Crystal & Space group & lab value & Theory & Cell volume per atom [A^3/atom] \\
\hline
cadmium telluride & P6₄22 & CdTe (F-43m): volume = 34.01 Å³/atom (diffraction) & r2SCAN+rVV10 & 30.8 \\